Formula & Symmetry & Case & Theory & Volume [Å³/atom] & observed \\
\hline
Mg3Hg3Zn2O8 & P4mm & - & MACE-MPA-0 (machine-learned potential) & 12.4 & - \\
1T-tantalum ditelluride & #164 & - & vdW-DF-C09 & 26.4 & TaTe2 (C2/m): volume = 26.32 Å³/atom (diffraction) \\
NaErSe2 & R-3m & - & PET-OMat-S (machine-learned potential) & 25.6 & - \\
barium strontium calcium iodide (BaSrCa$_{2}$I$_{8}$) & #71 & - & MACE-MPA-0 (machine-learned potential) & 49.0 & - \\
strontium calcium oxide (SrCa$_{3}$O$_{4}$) & #221 & - & r2SCAN+D4 & 14.6 & - \\
potassium silver zirconium fluoride (KAgZrF$_{6}$) & #149 & pressure: 5 GPa & DFT-r2SCAN & 15.6 & - \\
AsBGaN & #187 & +1% (0001) biaxial strain & r2SCAN+D3(BJ) & 16.4 & - \\
Re$_{4}$S$_{4}$SeTe$_{3}$ & #160 & -0.5% (0001) biaxial strain & rev-vdW-DF2 & 21.0 & - \\
As$_{2}$In$_{4}$PSb & #25 & - & DFT-r2SCAN & 29.3 & - \\
cadmium manganese iodide (Cd$_{2}$MnI$_{6}$) & #162 & - & r2SCAN+rVV10 & 35.1 & - \\
WOBr3 & C2/m & -1% uniaxial strain along [100] & rVV10 & 25.0 & - \\
yttrium aluminum nitride (Y$_{3}$AlN$_{4}$) & #166 & - & DFT-PBEsol & 12.8 & - \\
L12 Pt3In & Pm-3m & - & DFT-HSE06 & 16.1 & volume = 15.86 Å³/atom (diffraction) \\
Ru3Cu & Pmmm & - & DFT-PBEsol & 12.9 & - \\
S$_{3}$Te$_{2}$Zn$_{5}$ & #5 & ε_[010] = -3%, uniaxial & DFT (LDA) & 21.6 & - \\
sodium lithium selenide (NaLi$_{2}$Se$_{9}$) & #44 & - & MACE-MPA-0 (machine-learned potential) & 25.9 & - \\
LaNRh$_{2}$Si$_{2}$ & #139 & +1.5% (100) biaxial strain & DFT-r2SCAN & 16.1 & - \\
palladium zirconium fluoride (PdZrF$_{6}$) & #148 & - & DFT-r2SCAN & 18.0 & - \\
CNNbZr & #160 & - & PET-OMat-S (machine-learned potential) & 11.9 & - \\
Y$_{3}$IrAg$_{2}$ intermetallic & #164 & - & DFT-HSE06 & 22.4 & - \\
Al$_{2}$Ga$_{2}$N$_{3}$P & #8 & - & DFT (LDA) & 12.8 & - \\
anatase titanium dioxide & - & -2% (100) biaxial strain & DFT-r2SCAN & 11.2 & unstrained TiO2 (I41/amd): volume = 11.35 Å³/atom (298 K, diffraction) \\
strontium niobium tin oxide (Sr$_{3}$NbSn$_{2}$O$_{9}$) & #164 & - & DFT-HSE06 & 13.4 & - \\
barium copper aluminum silicide (BaCuAlSi$_{2}$) & #119 & ε_[001] = +0.8%, uniaxial & DFT (LDA) & 18.9 & - \\
hexagonal tungsten disilicide & - & +2% (10$\bar{1}$0) biaxial strain & optB88-vdW & 14.2 & unstrained WSi2 (I4/mmm): volume = 13.48 Å³/atom (diffraction) \\
Li$_{2}$HfZn$_{3}$ intermetallic & #123 & - & DFT-PBEsol & 15.1 & - \\
LaPd$_{4}$Zn intermetallic & #216 & - & N12 & 17.9 & - \\
thallium tantalum fluoride (TlTaF$_{6}$) & #148 & - & DFT-r2SCAN & 26.2 & - \\
ZnV2O6 & C2 & - & BLYP & 14.4 & - \\
zeta′-Au$_{5}$Sn & - & pressure: 5 GPa & DFT-PBEsol & 17.3 & Au5Sn (R32) at ambient pressure: volume = 17.88 Å³/atom (diffraction) \\
V4NiZn & P4/mmm & - & BEEF-vdW & 13.1 & - \\
CuFe$_3$Pr$_2$B$_4$ & C222 & - & PET-OMat-S (machine-learned potential) & 13.3 & - \\